Computed values

formula, symmetry, system, theory, remark, result, experiment
trigonal HfNbS₄, P3̄m1, -, revTPSS, -, density of states within about 0.4 eV of the Fermi level 0.344 states/eV per atom, -
HfNb2TiSi4, R3m, "neutral Nb vacancy (site 1 of 2), 32-atom cell", vdW-DF-cx, -, density of states within about 0.4 eV of the Fermi level 0.521 states/eV per atom, -
tetragonal PdNi₃, P4/mmm, -, DFT-r2SCAN, -, density of states within about 0.4 eV of the Fermi level 1.238 states/eV per atom; largest spin moment on one atom 0.918 μB, -
MoSi2-type Hf₂Cu, -, "neutral hafnium-on-copper antisite, -1% biaxial strain in the (001) plane, 27-atom supercell", DFT-PBEsol, -, density of states within about 0.4 eV of the Fermi level 0.782 states/eV per atom, -
LaFeO3, R-3c, -, DFT-PBE, -, density of states within about 0.4 eV of the Fermi level 0.494 states/eV per atom; spin polarisation near the Fermi level -58.40 %; largest spin moment on one atom 2.795 μB, "LaFeO3 (orthorhombic perovskite, Pnma): ordered moment 4.6 μB (for Fe)"
hexagonal LiMg₇, P6̄m2, "zinc incorporated on the magnesium sublattice (site 3 of 3), 1-in-21 doping, with +0.5% equibiaxial strain parallel to (0001)", DFT-PBEsol, -, density of states within about 0.4 eV of the Fermi level 0.379 states/eV per atom, -
InGaPSb, P3m1, "Ge substituting for In, 1 in 9", PBE+D3(BJ), -, density of states within about 0.4 eV of the Fermi level 0.195 states/eV per atom, -
trigonal SnSi₅, P3̄m1, -, DFT (LDA), -, density of states within about 0.4 eV of the Fermi level 0.085 states/eV per atom, -
InGa2P2Bi, P3m1, "neutral Ga interstitial, 24-atom cell", DFT-PBEsol, -, density of states within about 0.4 eV of the Fermi level 0.174 states/eV per atom, -
tetragonal Mo₂CuAl₅, P4/mmm, -, PW91, -, density of states within about 0.4 eV of the Fermi level 0.175 states/eV per atom, -
monoclinic TaWMoS₆, Cm, "neutral tungsten-on-sulfur antisite (site 5 of 6), periodic cell with 27 atoms", DFT-r2SCAN, -, density of states within about 0.4 eV of the Fermi level 0.173 states/eV per atom, -
tetragonal Ag₆InSn, P4/mmm, "germanium incorporated on the indium sublattice, 1 in every 4 substituted", DFT-PBEsol, "doubtful: the k-mesh, or the interpolation on it, may be too coarse", density of states within about 0.4 eV of the Fermi level 0.268 states/eV per atom, -
HfTi3N4, Cmmm, "Bi substituting for Ti (site 1 of 2), 1 in 12", DFT-PBEsol, -, density of states within about 0.4 eV of the Fermi level 0.413 states/eV per atom, -
rhombohedral CoNiSi₄, R3̄m, "germanium incorporated on the silicon sublattice (4-fold site), Ge doping level: 25%", AM05, -, density of states within about 0.4 eV of the Fermi level 0.218 states/eV per atom, -
tetragonal Ta₂Mo₂CN, I4̄m2, -, DFT-PBEsol, -, density of states within about 0.4 eV of the Fermi level 0.457 states/eV per atom, -
rhombohedral ordered Hf₀.₅Zr₀.₅Se₂, R3̄m, -, DFT-r2SCAN, -, density of states within about 0.4 eV of the Fermi level 0.241 states/eV per atom, -
Ti2Cl3IBr2, Pm, -, PBE+D3(BJ), -, density of states within about 0.4 eV of the Fermi level 0.495 states/eV per atom; largest spin moment on one atom 0.107 μB; energy of mixing from Ti2Cl3I3 and Ti2Cl3Br3 in the Pm structure 1.337 meV/atom, -
orthorhombic AgCd₂AlTe₄, Pmm2, "iodine incorporated on the tellurium sublattice (next to 1 Ag, 1 Al and 2 Cd), 1 in every 16 substituted", DFT-r2SCAN, -, density of states within about 0.4 eV of the Fermi level 0.085 states/eV per atom, -
orthorhombic ordered Hf₀.₅Ti₀.₅Si₂, F222, "bismuth incorporated on the silicon sublattice (14-fold site), 1 in every 24 substituted", DFT-r2SCAN, -, density of states within about 0.4 eV of the Fermi level 0.300 states/eV per atom, -
tetragonal CoNi₃Si₈, P4/mmm, "iron incorporated on the nickel sublattice (site 2 of 2), 1 in every 12 substituted", DFT-PBEsol, -, density of states within about 0.4 eV of the Fermi level 0.165 states/eV per atom, -
monoclinic ordered BeHf₀.₂₅Ti₀.₇₅Si, P2/m, "tantalum incorporated on the titanium sublattice (site 3 of 3), 1 in every 6 substituted", DFT-PBE, -, density of states within about 0.4 eV of the Fermi level 0.260 states/eV per atom, -
tetragonal LaPd₂Si₂, I4/mmm, "aluminum incorporated on the silicon sublattice, biaxial ε∥ = +1.5% on (001), 10% Al", DFT-PBE, -, density of states within about 0.4 eV of the Fermi level 0.569 states/eV per atom, -
Sr2Y2CP2, P-6m2, -, AM05, -, density of states within about 0.4 eV of the Fermi level 0.284 states/eV per atom, -
monoclinic HfTi₂Nb₃C₆, C2/m, -, PW91, -, density of states within about 0.4 eV of the Fermi level 0.307 states/eV per atom, -
beta-Ti₃Au, -, "silver incorporated on the gold sublattice, 1 in every 8 substituted", optB86b-vdW, -, density of states within about 0.4 eV of the Fermi level 1.167 states/eV per atom, -
tetragonal Li₂GaPTe, P4/mmm, "tin incorporated on the phosphorus sublattice, 1 in every 5 substituted", DFT-PBE, doubtful, density of states within about 0.4 eV of the Fermi level 0.281 states/eV per atom, -
Ti5C2N3, I4/mmm, "W substituting for Ti (next to 1 C and 5 N), 10% W", DFT-PBE, -, density of states within about 0.4 eV of the Fermi level 0.383 states/eV per atom, -
CrFeTe2, P3m1, -, DFT-PBE, -, density of states within about 0.4 eV of the Fermi level 0.792 states/eV per atom; spin polarisation near the Fermi level 10.35 %; largest spin moment on one atom 3.369 μB, -
LiAl, I41/amd, under -0.75% of biaxial strain in the (001) plane, DFT (LDA), "doubtful: the k-mesh, or the interpolation on it, may be too coarse", density of states within about 0.4 eV of the Fermi level 0.170 states/eV per atom, -
monoclinic ordered CuSe₁.₅S₀.₅, Pm, -, DFT-PBE, -, density of states within about 0.4 eV of the Fermi level 0.480 states/eV per atom; energy of mixing from CuS2 and CuSe2 in the Pnnm structure 13.32 meV/atom, -
tetragonal CaLi₂, I4₁/amd, "sodium incorporated on the calcium sublattice, 1 in every 8 substituted", PBEsol+D3(BJ), -, density of states within about 0.4 eV of the Fermi level 0.699 states/eV per atom, -
Rh, -, -, r2SCAN+rVV10, -, density of states within about 0.4 eV of the Fermi level 1.347 states/eV per atom, -